Calculated properties

compound  symmetry  case  theory  remark  result  experimental value
NaCl-type SnP  -  -  r2SCAN  without LO-TO splitting  top zone-centre optical mode 116 cm^-1  -
mawsonite (Cu6Fe2SnS8)  -  -  r2SCAN  not the ground state  N(E) within ~0.4 eV of EF 0.423 states/eV per atom; spin polarisation in the vicinity of the Fermi level 23.13 %; max. atomic spin moment ms 3.276 μ_B  -
Ni5CuAl4  P4/mmm  -  r2SCAN  -  a-axis lattice constant 2.878 Å; unit-cell parameter c 13.95 Å; crystallographic density Dx 6.683 g/cm3; avg. NN distance rNN 2.460 Å  -
hexagonal Hf6Sn2As  P-62m, No. 189  -  PET-MAD-S 1.6 (machine-learned potential)  -  volume per atom 21.0 Å^3/atom  -
rhombohedral WCl6  R-3, No. 148  pressurized to 6 GPa  r²SCAN+rVV10  doubtful  effective mass of electrons 0.93 mₑ  -
cubic Mg3Cu3Sb4  P-43m, No. 215  -  PBEsol  -  calculated VBM–CBM gap 0.00 eV  -
MgLaPt2Al2  P-3m1  -  PET-MAD-S 1.6 (machine-learned potential)  -  lowest zone-center optical phonon frequency (negative if imaginary) 66.30 cm^-1  -
Sn4Ge2Se3Te3  P2/m  -  r2SCAN  -  a-axis lattice constant 7.385 Å; length of lattice vector b 4.283 Å; unit-cell parameter c 10.56 Å; crystallographic density Dx 6.165 g/cm3; avg. NN distance rNN 2.976 Å; β (conventional cell) 90.19 deg  -
monoclinic C6N4  P2_1/c, No. 14  (010) biaxial strain, ε = -0.8%  r²SCAN+D3(BJ)  -  largest C–ligand distance in the first coordination shell 1.417 Å; (010) out-of-plane strain 0.763 %  -
Kr  Fm-3m  at 3 GPa  HSE06+D3  -  calculated lowest direct bandgap 8.940 eV  Kr (solid, Fm-3m) at ambient pressure: band gap 11.61 eV
NbIr3  Pm-3m  -  PET-OMat-S (machine-learned potential)  -  modulus of rigidity (Hill average) 191.0 GPa; isotropic Young's modulus in the Voigt–Reuss–Hill (VRH) scheme 469.9 GPa; elastic modulus C11 475.1 GPa; elastic modulus C12 197.9 GPa; elastic modulus C44 236.7 GPa; Poisson's ratio (Hill) 0.230  -
tetragonal Sc2Ni9Ga  P4/mmm, No. 123  +2.4% biaxial strain parallel to (001), zero out-of-plane strain  MACE-MPA-0 (machine-learned potential)  -  energy relative to the unstrained structure 14.42 meV atom⁻¹; avg. in-plane stress (+ = tension) 7.381 GPa  -
monoclinic Li2Au2SeS  C2/m, No. 12  (010) biaxial strain, ε = +1%  HSE06  -  crystallographic density Dx 5.937 g/cm3; avg. NN distance rNN 2.402 Å; shortest center-to-vertex distance in the Li coordination polyhedron 2.437 Å  -
orthorhombic Mg3HgS3Se  Amm2, No. 38  -  r2SCAN  -  reciprocal of the direction-averaged inverse hole effective mass 0.536 mₑ; modulus of rigidity (Hill average) 18.61 GPa; isotropic Young's modulus in the Voigt–Reuss–Hill (VRH) scheme 50.37 GPa; Poisson's ratio (Hill) 0.353; isotropic aggregate VP 4.626 km/s  -
rhombohedral ZnInPSe  R3m, No. 160  -  N12  -  effective mass of electrons 0.09 mₑ  -
trigonal CuInNiSn2  P3m1, No. 156  -  SG4  -  volume per atom 18.9 Å^3/atom  -
TaMoRu3Co3  P-4m2  -  SevenNet-0 (machine-learned potential)  -  incompressibility 217 GPa  -
monoclinic AuSb3O6  P2/m, No. 10  -  PBEsol  without LO-TO splitting  top zone-centre optical mode 598 cm^-1  -
monoclinic CsLiTeBr4Cl2  C2, No. 5  pressurized to 8 GPa  HSE06  -  calculated VBM–CBM gap 2.80 eV  -
orthorhombic Co5Zn3  Cmmm, No. 65  -  PBEsol  -  crystallographic density Dx 9.045 g/cm3; avg. NN distance rNN 2.481 Å; a-axis lattice constant 7.013 Å; length of lattice vector b 7.207 Å; unit-cell parameter c 3.566 Å; average of the 12 shortest interatomic distances from the Co site 2.513 Å  -
wurtzite-stannite Cu2HgGeS4  -  pressurized to 4 GPa  HSE06  -  calculated VBM–CBM gap 1.45 eV  Cu2HgGeS4 (high-temperature orthorhombic, Pmn21) at ambient pressure: band gap 1.6 eV
tetragonal Y2Co4Si3P  P4mm, No. 99  nonmagnetic calculation  SOGGA  -  N(E) within ~0.2 eV of EF 0.656 states/eV per atom; total energy with respect to the ferromagnetically initialised solution 1.25 meV per Co atom  -
tetragonal SrMg2Ir4Si4  I-42m, No. 121  uniaxial [100] strain of -2%  PBEsol  -  calculated VBM–CBM gap 0.00 eV  -
monoclinic Y2Cr2C3  C2/m, No. 12  -  AM05  -  calculated VBM–CBM gap 0.00 eV  -
hexagonal Fe3Sn  P6_3/mmc, No. 194  uniaxial [1-100] strain of +1%  HSE06  -  N(E) within ~0.2 eV of EF 0.288 states/eV per atom; spin polarisation in the vicinity of the Fermi level -17.88 %; max. atomic spin moment ms 2.962 μ_B  unstrained Fe3Sn (P63/mmc): ordered moment 2.2 μB (for Fe, saturation magnetisation)
tetragonal SrSc2ZrO6  P4/mmm, No. 123  -  HSEsol  -  calculated lowest direct bandgap 2.695 eV  -
Pb4Cd2Te5Se  C2/m  -3% biaxial strain in the (001) plane  PBEsol  -  energy relative to the unstrained structure 10.87 meV atom⁻¹; avg. in-plane stress (+ = tension) -1.962 GPa  -
orthorhombic Hf5ZrMnMg5  Imm2, No. 44  constrained to the Hf5ZrMnZn5 lattice  HSE06  -  calculated VBM–CBM gap 0.00 eV  -
trigonal PdNi6Co2In3  P3m1, No. 156  -  r2SCAN  -  N(E) within ~0.4 eV of EF 0.849 states/eV per atom; spin polarisation in the vicinity of the Fermi level -41.58 %; max. atomic spin moment ms 1.700 μ_B  -
hexagonal Gd2O3  P-3m1  -1.6% biaxial strain in the (11-20) plane  PET-OMat-S (machine-learned potential)  -  volume per atom 14.2 Å^3/atom  unstrained Gd2O3 (Ia-3): volume 15.70 Å³/atom (diffraction)
LiNiO2  I41/amd  -  HSE06  -  calculated VBM–CBM gap 0.00 eV  LiNiO2 (R-3m): band gap 0.4 eV (powder)
TiTa4Cr5  P4/mmm  -  PBEsol  -  E_form 0.01 eV per atom  -